First-principles data

We ran DFT-PBE on the tantalum molybdenum nitride TaMo2N3 in #25 and found that its lattice constant a is 2.902 Å, its lattice constant b is 8.604 Å and its lattice constant c is 5.029 Å.
We ran PBE+D3(BJ) on a sheet of Mo3S5Se in Cm (1 layer) and found that its formation energy is -0.86 eV per atom.
When a neutral vacant Fe site (Va_Fe) in epsilon-FeSi (periodic cell with 32 atoms) is calculated with DFT-PBEsol, the mean outward shift of the defect site's first shell of neighbours is -0.037 Å and the largest shift of a host atom is 0.190 Å.
We ran DFT (LDA) on the (100) surface of CsNa3O2 in C2/m (6.7 Å film) and found that its ionization energy is 2.26 eV.
We ran SevenNet-0 (machine-learned potential) on the manganese vanadium indium boride MnVInB2 in #12 (remark: doubtful: it relaxed to a cell whose proportions differ from the given one's by over 8%) and found that its formation energy is -0.40 eV per atom.
We ran DFT-PBE on an isolated sheet of VNb3S4Se4 (remark: doubtful) and found that its work function is 5.38 eV.
We ran MEAM (force field) on the (0001) surface plane of hcp Rh (19.5 Å thick layer) and found that its surface energy is 2.53 J/m².
When Hg2Zn2Se2TeS in R3m is calculated with r2SCAN+D3(BJ), the shear modulus (Hill average) is 18.75 GPa, the Young's modulus (Hill average) is 50.63 GPa, the elastic constant C11 is 82.51 GPa, the elastic constant C12 is 41.52 GPa, the elastic constant C13 is 39.40 GPa and the elastic constant C33 is 102.1 GPa.
We ran DFT-r2SCAN on the (10-10) surface plane of Al3In3P3Sb2As in #157 (18.9 Å thick layer) and found that its surface energy is 0.30 J/m².
When the (11-20) surface plane of Ag-Al compound AgAl in #187 (4.4 Å thick layer) is calculated with revPBE+D3(BJ) (remark: doubtful: it includes the strain energy of another functional's geometry), the surface energy is 1.76 J/m².
When the (0001) surface plane of D019 Co3W in #194 (4.1 Å thick layer) is calculated with DFT-PBE, the density of states within about 0.2 eV of the Fermi level is 1.143 states/eV per atom, the spin polarisation near the Fermi level is -68.71 % and the largest spin moment on one atom is 0.811 μB.
When a sheet of InSbSeTe2 in R3m (1 layer) is calculated with r2SCAN+D3(BJ) (remark: doubtful), the ionization energy is 5.60 eV.
We ran rSCAN on a neutral vacant Zr site (Va_Zr) (site 2 of 2) in ordered Hf0.25Zr0.75O2 in #38 (periodic cell with 24 atoms) and found that its calculated widest gap near the Fermi level is 3.889 eV and its calculated gap between filled and empty levels is 0.000 eV.
We ran DFT-PBE on a thin (11-20)-oriented layer of scandium boride ScB2 (thickness t ≈ 11 Å) and found that its density of states within about 0.2 eV of the Fermi level is 0.377 states/eV per atom.
We ran DFT-PBEsol on a thin (110)-oriented layer of Li-Ag-Pb compound Li2AgPb (thickness of about 9 Å, with substitution of the outermost Pb by Mg) and found that its mean distance to the nearest neighbour is 2.742 Å, its height between the outermost atoms is 7.752 Å and its distance from a replaced site to the nearest atom of the rest of the film is 2.714 Å.
We ran revPBE on ordered Sn0.5625Si0.4375 in #35 (remark: doubtful: it includes the strain energy of another functional's geometry) and found that its formation energy is 0.17 eV per atom.
When the (010) surface plane of Rh-Cu-Al compound RhCuAl2 in #12 (7.1 Å thick layer) is calculated with DFT-PBEsol, the mean distance to the nearest neighbour is 2.506 Å, the distance between the film's outermost nuclei is 5.664 Å and the shortest distance between two atoms is 2.443 Å.
We ran DFT-PBEsol on the (110) surface plane of V2CN in #123 (6.2 Å thick layer) (remark: doubtful: it includes the strain energy of another functional's geometry) and found that its surface energy is 1.52 J/m².
We ran DFT-PBE on ilmenite-type TaLiO3 in #148 and found that its volume is 11.6 Å³ per atom. Measurements on TaLiO3 (R3c) find a volume of 10.56 Å³/atom (diffraction).
We ran DFT-PBEsol on a thin (100)-oriented layer of NbSiAs (thickness t ≈ 10 Å) and found that its density of states within about 0.2 eV of the Fermi level is 0.415 states/eV per atom.
We ran DFT-PBE on the Ni-Zn-Sn compound NiZnSn8 in #21 and found that its bulk modulus is 50 GPa.
We ran PET-MAD-S 1.6 (machine-learned potential) on the lanthanum titanium silicide LaTiSi2 in #26 and found that its volume is 21.3 Å³ per atom.
When Zn6TeSO4 in #8 is calculated with PBE+D2 (remark: doubtful: it includes the strain energy of another functional's geometry), the formation energy is -1.12 eV per atom.
We ran DFT (LDA) on N substituting for O (site 6 of 8) in SiO2 in P1 (1 in 16) and found that its calculated widest gap near the Fermi level is 4.721 eV and its calculated gap between filled and empty levels is 0.720 eV. Measurements on undoped SiO2 (amorphous, fused silica) find a band gap of 9.0 eV (298 K).
When P incorporated on the As sublattice (P_As) (5-fold site) in ZrHfAs3Se in #35 (at a (110) biaxial strain of +3% (ordered structure's axes), site fraction 1/12) is calculated with DFT-PBE (remark: doubtful: it includes the strain energy of another functional's geometry), the substitution energy is -0.14 eV.
We ran DFT-PBEsol on a neutral O interstitial in Hf6O in P-31c (42-atom cell) and found that its density of states within about 0.4 eV of the Fermi level is 0.579 states/eV per atom.
When the hafnium nitride HfN in #71 is calculated with LAK, the density of states within about 0.4 eV of the Fermi level is 0.291 states/eV per atom.
When a neutral vacant P site (Va_P) in ordered Ga0.5Al0.5P0.5Sb0.5 in #160 (periodic cell with 28 atoms) is calculated with DFT-PBE, the mean outward shift of the defect site's first shell of neighbours is -0.529 Å and the largest shift of a host atom is 2.060 Å.
We ran DFT (LDA) on Sc incorporated on the Zr sublattice (Sc_Zr) in Zr-V-Fe compound Zr2V3Fe in #166 (12.5% Sc-doped) and found that its density of states within about 0.4 eV of the Fermi level is 1.001 states/eV per atom.
We ran PET-OMat-S (machine-learned potential) on the Ta-Nb-Mo compound Ta2Nb3Mo in #164 and found that its shear modulus (Hill average) is 24.20 GPa, its Young's modulus (Hill average) is 69.58 GPa, its highest zone-centre vibration of the computed cell is 211.3 cm⁻¹, its energy of mixing from TaNb and NbMo in the Pm-3m structure is 4.166 meV/atom, its Poisson's ratio (Hill average) is 0.438 and its longitudinal speed of sound in a polycrystal is 4.365 km/s.
When the (001) surface plane of body-centered tetragonal In (11.2 Å thick layer) is calculated with r2SCAN+D3(BJ) (remark: doubtful), the density of states within about 0.2 eV of the Fermi level is 0.478 states/eV per atom.
When a neutral vacant W site (Va_W) in tantalum tungsten silicide TaWSi4 in #12 (periodic cell with 36 atoms) is calculated with DFT-PBEsol, the density of states within about 0.4 eV of the Fermi level is 0.289 states/eV per atom.